First-principles data

* SnO, sheet: PBE ionisation energy 5.35 eV
* Al4In3LuO12 (space group R3): SevenNet-l3i5 (machine-learned potential) GH 91.41 GPa, E_VRH 231.2 GPa, highest Γ-point phonon frequency of the simulation cell 696.0 cm^-1, enthalpy of mixing ΔH_mix from the R3c end members LuAlO3 and InAlO3 3.979 meV atom⁻¹, Poisson's ratio νH in the Hill approximation 0.264, polycrystalline longitudinal sound velocity 6.640 km/s
* Al4N3P (space group P-43m): PBE GH 86.35 GPa, E_VRH 216.2 GPa, highest Γ-point phonon frequency of the simulation cell 577.4 cm^-1, Poisson's ratio νH in the Hill approximation 0.252, empirically estimated Vickers hardness 13.04 GPa, polycrystalline longitudinal sound velocity 9.441 km/s
* CaF2-type CoSi2, (110) face, 5.6 Å film: PBE electronic DOS in a window of about ±0.2 eV centered on the Fermi energy 0.497 states/eV per atom
* diamond cubic Si (space group Fd-3m), (111) face, 15.8 Å film, hydrogen-capped: PBE ionisation energy 4.75 eV
* 2H-AlP, (10-10) face, 10.0 Å film: PBE electron affinity 3.85 eV
* B4V3 (space group Immm), (100) face, 7.4 Å film: PBEsol average nearest-neighbour interatomic distance 1.929 Å, film thickness (nucleus to nucleus) 5.930 Å, minimum nearest-neighbour distance 1.709 Å
* SiC (space group C2/m), (100) surface, 10.0 Å film: LDA calculated band gap 0.74 eV; vs experimental value: bulk SiC (2H, P63mc): band gap 3.33 eV
* N8Si5Sn (space group R-3m), neutral Va_N (next to 4 Si), 28-atom cell, from the pure elements: PBEsol energy of formation 4.88 eV
* O6Pb2TiZr (space group Pm), neutral Va_O (next to 1 Zr), 30-atom cell, from the pure elements: MACE-MPA-0 (machine-learned potential) (remark: doubtful: it relaxed to a cell whose proportions differ from the given one's by over 8%) energy of formation 4.67 eV
* Al3Ba3Ge2Si (space group R32), (10-10) face, 4.4 Å film: PBEsol (remark: doubtful) electronic DOS in a window of about ±0.2 eV centered on the Fermi energy 0.294 states/eV per atom
* LuYNi2In (space group Amm2), (010) surface, 3.8 Å film: PBEsol surface energy 1.46 J m-2
* RuSeTe (space group Pmn21): LDA calculated band gap 0.39 eV
* Ge2HfN8Si3 (space group Pm): PBEsol mean Ge–neighbor distance (4 nearest neighbors) 1.840 Å
* SrCuZnGe2 (space group I-4m2), (100) surface, 8.5 Å film: PBEsol (remark: doubtful) electronic DOS in a window of about ±0.2 eV centered on the Fermi energy 0.361 states/eV per atom
* ThGa (space group Pnma), neutral Th vacancy (site 2 of 2), 32-atom cell, Ga-rich: r2SCAN+rVV10 energy of formation 2.38 eV
* SnPtSSe3 (space group P3m1), neutral Pt vacancy, 24-atom cell: PBE+D3(BJ) average displacement of first-nearest-neighbor atoms away from the defect site -0.186 Å, maximum displacement of a host atom from its unrelaxed position 0.357 Å
* 2H-WS2 (space group P63/mmc), sheet, 2 layers: PET-OMAD-S+D3(BJ) (machine-learned potential) energy of cleavage 0.95 J m-2
* BiSb3Se3Te3 (space group Pm): revPBE+D3(BJ) (remark: doubtful: the gap is so narrow that the bands may be inverted) me* 0.12 mₑ
* lithium niobite (LiNbO2), (11-20) face, 5.7 Å film: r2SCAN+D3(BJ)-ATM electron affinity 2.58 eV
* C3HfNbTa (space group P3m1), Lu_Hf, 1 in 4: PET-OMAD-S (machine-learned potential) ΔE_sub 1.14 eV
* GeO6Si2 (space group C2): r2SCAN lattice parameter a 8.649 Å, b 4.903 Å, lattice constant c 5.495 Å, density 3.204 g cm⁻³, average nearest-neighbour interatomic distance 1.631 Å, angle β between the conventional lattice vectors a and c 90.57 degrees
* B1 NZr: PBE lattice parameter a 4.596 Å, density 7.201 g cm⁻³, average nearest-neighbour interatomic distance 2.298 Å, mean N–neighbor distance (6 nearest neighbors) 2.298 Å; vs experimental value: a = 4.585 Å (rocksalt, diffraction), density 7.4 g/cm³
* AgH4Li3Pd2 (space group Amm2): PBE (remark: doubtful: it relaxed to a cell whose proportions differ from the given one's by over 8%) volume per atom 10.5 Å^3/atom